In2PSb (P-4m2) was studied in PET-OMat-S (machine-learned potential), where its elastic constant C44 equals 30.43 GPa, its Poisson's ratio (Hill average) equals 0.277, its Vickers hardness (empirical estimate) equals 3.607 GPa, its longitudinal speed of sound in a polycrystal equals 3.907 km/s, its transverse speed of sound in a polycrystal equals 2.170 km/s and its elastic Debye temperature equals 228.3 K.
Within PET-OMat-S (machine-learned potential), CoCuAl2 (P4/mmm) is found to have an elastic constant C44 of 111.3 GPa, a Poisson's ratio (Hill average) of 0.296, a longitudinal speed of sound in a polycrystal of 6.230 km/s, a transverse speed of sound in a polycrystal of 3.355 km/s and an elastic Debye temperature of 481.3 K.
Within PET-OMat-S (machine-learned potential), FePdNi6 (P4/mmm) is found to have an elastic constant C44 of 117.5 GPa, a Poisson's ratio (Hill average) of 0.300, a longitudinal speed of sound in a polycrystal of 5.700 km/s, a transverse speed of sound in a polycrystal of 3.049 km/s and an elastic Debye temperature of 449.2 K.
ScInN2 (P-3m1) was studied in MACE-MPA-0 (machine-learned potential), where its elastic constant C44 equals 92.32 GPa.
As measured, MgO (periclase, Fm-3m) has a longitudinal speed of sound of 9.7 km/s (298 K, VRH aggregate from single-crystal moduli). As measured, unstrained MgO (Fm-3m) has a Poisson's ratio of 0.18 (298 K), a transverse speed of sound of 5.76 km/s (293 K) and a Debye temperature of 945 K (300 K, from elastic constants). wurtzite magnesia (P6_3mc) (in the unit cell of ZnO) was studied in SevenNet-0 (machine-learned potential), where its elastic constant C44 equals 45.00 GPa, its Poisson's ratio (Hill average) equals 0.311, its longitudinal speed of sound in a polycrystal equals 7.832 km/s, its transverse speed of sound in a polycrystal equals 4.105 km/s and its elastic Debye temperature equals 590.4 K.
TaHfC2 (P-6m2) was studied in PET-OMAD-S (machine-learned potential), where its elastic constant C44 equals 161.5 GPa, its Poisson's ratio (Hill average) equals 0.254, its longitudinal speed of sound in a polycrystal equals 5.840 km/s, its transverse speed of sound in a polycrystal equals 3.356 km/s and its elastic Debye temperature equals 491.6 K.
Within PET-OMat-S (machine-learned potential), SnPb2CGe2 (I-4m2) is found to have an elastic constant C44 of 32.65 GPa, a Poisson's ratio (Hill average) of 0.295, a longitudinal speed of sound in a polycrystal of 3.398 km/s, a transverse speed of sound in a polycrystal of 1.832 km/s and an elastic Debye temperature of 202.1 K.
In experiments on Zn (P63/mmc), the C44 is 38.3 GPa (single crystal, 298 K, adiabatic), the Poisson's ratio is 0.25 (polycrystal, 295 K), the longitudinal speed of sound is 4210 m/s (rolled), the transverse speed of sound is 2410 m/s (from measured elastic properties) and the Debye temperature is 234 K (hexagonal). hcp Zn (P63/mmc) was studied in CHGNet 0.3.0 (machine-learned potential), where its elastic constant C44 equals 12.91 GPa, its Poisson's ratio (Hill average) equals 0.405, its longitudinal speed of sound in a polycrystal equals 3.343 km/s, its transverse speed of sound in a polycrystal equals 1.338 km/s and its elastic Debye temperature equals 181.5 K.
zinc silicon nitride (P3m1) was studied in PET-MAD-S 1.6 (machine-learned potential), where its elastic constant C44 equals 83.50 GPa.
ZrSi5C3Ge3 (P3m1) was studied in SevenNet-0 (machine-learned potential), where its elastic constant C44 equals 19.10 GPa.
Within SevenNet-0 (machine-learned potential), SnSiO4 (P-3m1) is found to have an elastic constant C44 of 17.50 GPa.
YSc2AlN4 (I4/mmm) was studied in SevenNet-l3i5 (machine-learned potential), where its elastic constant C44 equals 124.5 GPa, its Poisson's ratio (Hill average) equals 0.233, its longitudinal speed of sound in a polycrystal equals 8.645 km/s, its transverse speed of sound in a polycrystal equals 5.103 km/s and its elastic Debye temperature equals 740.1 K.
In experiments on In (I4/mmm), the C44 is 6.6 GPa (tetragonal). indium (I4/mmm) was studied in DFT-PBE, where its elastic constant C44 equals 9.13 GPa.
Within MACE-MPA-0+D3(BJ) (machine-learned potential), sodium selenide (P6_3/mmc) (at 0.5 gigapascals) is found to have an elastic constant C44 of 22.73 GPa and a Poisson's ratio (Hill average) of 0.304.
LaBiAl2O6 (P4/mmm) was studied in SevenNet-l3i5+D3(BJ) (machine-learned potential), where its elastic constant C44 equals 143.2 GPa, its Poisson's ratio (Hill average) equals 0.272, its longitudinal speed of sound in a polycrystal equals 6.901 km/s, its transverse speed of sound in a polycrystal equals 3.865 km/s and its elastic Debye temperature equals 579.5 K.
Ge3Sb4 (P6_3/m) was studied in PET-OMat-S (machine-learned potential), where its elastic constant C44 equals 12.22 GPa.
Within PET-MAD-S 1.6 (machine-learned potential), HgZnSe2 (P6_3mc) is found to have an elastic constant C44 of 17.78 GPa, a Poisson's ratio (Hill average) of 0.334, a longitudinal speed of sound in a polycrystal of 3.400 km/s, a transverse speed of sound in a polycrystal of 1.696 km/s and an elastic Debye temperature of 191.0 K.
Within DFT-PBEsol, In2AlAs2Sb (P3m1) (remark: doubtful) is found to have an elastic constant C44 of 22.69 GPa, a Poisson's ratio (Hill average) of 0.378, a Vickers hardness (empirical estimate) of 2.145 GPa, a longitudinal speed of sound in a polycrystal of 3.756 km/s, a transverse speed of sound in a polycrystal of 1.661 km/s and an elastic Debye temperature of 183.0 K.
La2PbHfO6 (R-3) was studied in SevenNet-l3i5 (machine-learned potential), where its elastic constant C44 equals 37.53 GPa, its Poisson's ratio (Hill average) equals 0.310, its longitudinal speed of sound in a polycrystal equals 4.436 km/s, its transverse speed of sound in a polycrystal equals 2.327 km/s and its elastic Debye temperature equals 303.1 K.
Pd2Co3 (R-3m) was studied in MEAM (force field), where its elastic constant C44 equals 112.8 GPa.
Within DFT-PBE, half-Heusler MgPtSb is found to have an elastic constant C44 of 38.00 GPa, a Poisson's ratio (Hill average) of 0.328, a longitudinal speed of sound in a polycrystal of 3.904 km/s, a transverse speed of sound in a polycrystal of 1.976 km/s and an elastic Debye temperature of 237.7 K.
Within PET-OMat-S+D3(BJ) (machine-learned potential), Cd2STe (P3m1) is found to have an elastic constant C44 of 9.25 GPa, a Poisson's ratio (Hill average) of 0.385, a longitudinal speed of sound in a polycrystal of 3.422 km/s, a transverse speed of sound in a polycrystal of 1.481 km/s and an elastic Debye temperature of 160.8 K.
Within PET-OMat-S (machine-learned potential), FeCoNi2 (R-3m) is found to have an elastic constant C44 of 76.79 GPa, a Poisson's ratio (Hill average) of 0.285, a longitudinal speed of sound in a polycrystal of 5.717 km/s, a transverse speed of sound in a polycrystal of 3.136 km/s and an elastic Debye temperature of 468.1 K.
Within PET-OMAD-S (machine-learned potential), BiNb2PS4 (P-3m1) is found to have an elastic constant C44 of 12.49 GPa and a Poisson's ratio (Hill average) of 0.347.